{"formula": "monoclinic Mg2Pd3Au3", "sg": "P21/m", "case": "2 + 2 superlattice", "xc": "EAM (force field)", "volume per atom [A^3/atom]": 17.1}
{"formula": "trigonal SnPbMg2Se2Te2", "sg": "P3m1", "case": "1 + 1 superlattice", "xc": "PET-OMat-S (machine-learned potential)", "volume per atom [A^3/atom]": 32.7}
{"formula": "VCoSi2", "sg": "P4/nmm", "xc": "DFT (r2SCAN)", "volume per atom [A^3/atom]": 12.1}
{"formula": "tetragonal Hf2RuRh", "sg": "P4/mmm", "case": "3 + 3 superlattice", "xc": "PET-OMat-S (machine-learned potential)", "volume per atom [A^3/atom]": 17.2}
{"formula": "hexagonal Fe4PtNi", "sg": "P6/mmm", "xc": "PET-OMat-S (machine-learned potential)", "volume per atom [A^3/atom]": 11.3}
{"formula": "tetragonal MgAl2S4", "sg": "I-4", "xc": "TPSS", "volume per atom [A^3/atom]": 22.4, "experiment": "MgAl2S4 (Pnma): volume = 19.10 Å³/atom (diffraction)"}
{"formula": "monoclinic ZrTiGaC", "sg": "Pm", "case": "2 + 2 superlattice", "xc": "SevenNet-0 (machine-learned potential)", "volume per atom [A^3/atom]": 15.5}
{"formula": "ZrNbCN", "sg": "Pmma", "xc": "SevenNet-0 (machine-learned potential)", "volume per atom [A^3/atom]": 11.9}
{"formula": "tetragonal AuAlZn", "sg": "P4/nmm", "case": "3 + 3 superlattice", "xc": "SevenNet-0 (machine-learned potential)", "volume per atom [A^3/atom]": 18.8}
{"formula": "tetragonal RbAgCdSe2", "sg": "I-4m2", "xc": "MACE-MPA-0+D3(BJ) (machine-learned potential)", "volume per atom [A^3/atom]": 27.0}
{"formula": "TiSnSe2S2", "sg": "P2/m", "case": "2 + 2 superlattice", "xc": "rev-vdW-DF2", "volume per atom [A^3/atom]": 22.6}
{"formula": "cubic HfTaCr4", "sg": "F-43m", "xc": "DFT (PBEsol)", "volume per atom [A^3/atom]": 13.9}
{"formula": "Cd2TaN3", "sg": "Cmc21", "xc": "PET-OMAD-S (machine-learned potential)", "volume per atom [A^3/atom]": 15.1}
{"formula": "Na2Sr2ZnHgBi2", "sg": "P-4m2", "case": "2 + 2 superlattice", "xc": "PET-MAD-S 1.6 (machine-learned potential)", "volume per atom [A^3/atom]": 30.6}
{"formula": "orthorhombic LiAuS", "sg": "Cmcm", "xc": "DFT (r2SCAN)", "volume per atom [A^3/atom]": 22.3, "experiment": "LiAuS (Fddd): volume = 18.69 Å³/atom (153 K, diffraction)"}
{"formula": "trigonal BaGaSb", "sg": "P3m1", "xc": "DFT (r2SCAN)", "volume per atom [A^3/atom]": 32.4}
{"formula": "cubic Ti6SnPb", "sg": "Pm-3", "case": "1 + 1 superlattice", "xc": "hybrid DFT (HSE06)", "volume per atom [A^3/atom]": 18.0}
{"formula": "monoclinic ordered YSn0.5Ge0.5", "sg": "C2/m", "case": "4 + 4 superlattice", "xc": "PET-MAD-S 1.6 (machine-learned potential)", "volume per atom [A^3/atom]": 25.3}
{"formula": "orthorhombic ordered AlSb0.5As0.5", "sg": "Cmmm", "case": "1 + 1 superlattice", "xc": "DFT (r2SCAN)", "volume per atom [A^3/atom]": 27.3}
{"formula": "tetragonal Co4Si", "sg": "I4/m", "xc": "PET-OMat-S (machine-learned potential)", "volume per atom [A^3/atom]": 10.7}
{"formula": "cubic Cr3Si", "sg": "Pm-3n", "xc": "PET-OMat-S (machine-learned potential)", "volume per atom [A^3/atom]": 11.5, "experiment": "volume = 11.81 Å³/atom (diffraction)"}
{"formula": "orthorhombic YZn2AlGa", "sg": "Pma2", "case": "2 + 2 superlattice", "xc": "DFT (PBEsol)", "volume per atom [A^3/atom]": 17.7}
{"formula": "monoclinic Ba2BiSbO6", "case": "1 + 1 superlattice", "xc": "DFT (PBEsol)", "volume per atom [A^3/atom]": 15.6, "experiment": "Ba2BiSbO6 (C2/m): volume = 15.54 Å³/atom (diffraction)"}
{"formula": "3R-TaS2", "xc": "HSE06+D3(BJ)", "volume per atom [A^3/atom]": 18.2, "experiment": "TaS2 (Fmm2): volume = 35.06 Å³/atom (diffraction)"}